* Bi4Te3S3, sheet: PBE+D3(BJ) (remark: doubtful) hole conductivity effective mass (directional harmonic mean) 0.294 m_0
* rhombohedral Cd5S3Se2 (R3m), neutral vacant Cd site (site 2 of 5), 30-atom cell: LDA (remark: doubtful: the moment doesn't fit the electron count, so bands are partly filled on this k-mesh) total spin magnetic moment of the cell 0.623 μ_B, maximum local spin moment 0.068 μ_B
* monoclinic As2Ga2InP (Cm), Ge incorporated on the P sublattice, 1 in 5: WC (remark: doubtful: it includes the strain energy of another functional's geometry) ΔE_sub 1.30 eV
* monoclinic LaO8ScTa2 (Cm): revPBE (remark: doubtful: it includes the strain energy of another functional's geometry) mixing enthalpy with respect to Cmc21 LaTaO4 and Cmc21 ScTaO4 6.942 meV/atom
* trigonal N3Sc2V (P-3m1), Ti incorporated on the vanadium sublattice, 1 in 4: LDA unit-cell edge length a 3.037 Å, c-axis length 7.467 Å, average distance from the impurity site to the 6 nearest atoms 2.096 Å, volumetric strain based on volume per atom 0.946 %
* hexagonal AuYZn4 (11-20) surface (P6/mmm), 8.8 Å film: PBEsol (remark: doubtful) density of states N(E) averaged over approximately E_F ± 0.2 eV 0.582 states/eV per atom
* PtNi3Al4 (C2/m), Ir substituting for Pt, 1 in 4: PET-MAD-S 1.6 (machine-learned potential) ΔE_sub -0.02 eV
* thortveitite (O7Sc2Si2) (C2/m): PBE unit-cell edge length a 6.558 Å, cell parameter along the b axis 8.590 Å, c-axis length 4.737 Å, ρ_calc 3.295 g/cm^3, mean NN distance 1.724 Å, interaxial angle β in the conventional cell 102.9 deg; vs observed: a = 6.503, b = 8.498, c = 4.682 Å (structure refinement, on the paper's own axes), density 3.3 g/cm³ (thortveitite)
* triclinic TaW6 (P-1): r2SCAN unit-cell edge length a 2.759 Å, cell parameter along the b axis 4.498 Å, c-axis length 9.423 Å, ρ_calc 18.87 g/cm^3, mean NN distance 2.731 Å, average distance from Ta to its 8 nearest neighbors 2.772 Å
* monoclinic I2SSb2Se (P2_1/m), Pb incorporated on the Sb sublattice (3-fold site), 1 in 8: PBE+D3(BJ) unit-cell edge length a 8.546 Å, cell parameter along the b axis 4.064 Å, c-axis length 10.33 Å, average distance from the impurity site to the 3 nearest atoms 2.885 Å, volumetric strain based on volume per atom 0.355 %
* HfZrC2 (R-3m), (11-20) surface, 6.6 Å film: PBEsol mean NN distance 2.164 Å, extent of the slab's atomic coordinates along the surface normal 4.706 Å, shortest interatomic contact 2.146 Å
* monoclinic C2Ge3Si5 (010) surface (Cm), 5.3 Å film: MACE-MPA-0 (machine-learned potential) (remark: doubtful: the cell's symmetry or starting geometry may have kept it from a lower structure) surface energy per unit area 0.91 J/m²
* AuCu3-type YIn3 (Pm-3m), (111) surface, 10.5 Å film: r2SCAN+rVV10 (remark: doubtful) density of states N(E) averaged over approximately E_F ± 0.2 eV 0.478 states/eV per atom
* Ti2HgSn (Pmmm), Bi substituting for Sn, 12.5% Bi: LDA density of states N(E) averaged over approximately E_F ± 0.4 eV 0.803 states/eV per atom
* monoclinic BiGe2SbTe5 (010) surface (Cm), 9.3 Å film: PBE VBM depth below vacuum 4.61 eV
* monoclinic S3Se5Sn4 (Cm), freestanding sheet, 2 layers: HSE06@PBE (remark: doubtful) VBM depth below vacuum 6.53 eV
* orthorhombic Cd2S2SeZn (010) surface (Imm2), 12.2 Å film: PBEsol CBM depth below vacuum 4.32 eV
* SiC (I-4m2), neutral Si-on-C antisite, under -1.2% of biaxial strain in the (001) plane, 32-atom cell, Si-rich: r2SCAN (remark: doubtful: it includes the strain energy of another functional's geometry) ΔE_f 3.86 eV
* monoclinic Ga2Se3 (010) surface, 5.8 Å film: PBE calculated energy gap 1.43 eV; vs observed: bulk Ga2Se3 (β, Cc): band gap 1.98 eV (300 K, electrical)
* monoclinic AgAu2Pt3 (100) surface (C2), 4.6 Å film: PBEsol (remark: doubtful) density of states N(E) averaged over approximately E_F ± 0.2 eV 0.801 states/eV per atom
* orthorhombic AlGa2N3 (Imm2), neutral vacant Al site, 30-atom cell: PBEsol+D3 total spin magnetic moment of the cell 3 μ_B, maximum local spin moment 0.629 μ_B
* trigonal Nb2Ru9Ta (P-3m1): PBEsol volume per atom 14.3 Å^3/atom
* monoclinic Ir3Rh (010) surface (C2/m), 8.1 Å film: PBEsol electron work function 4.97 eV
* cubic As3Li4PZn4 (P-43m): r2SCAN (remark: doubtful: it includes the strain energy of another functional's geometry) formation energy from the elements -0.62 eV per atom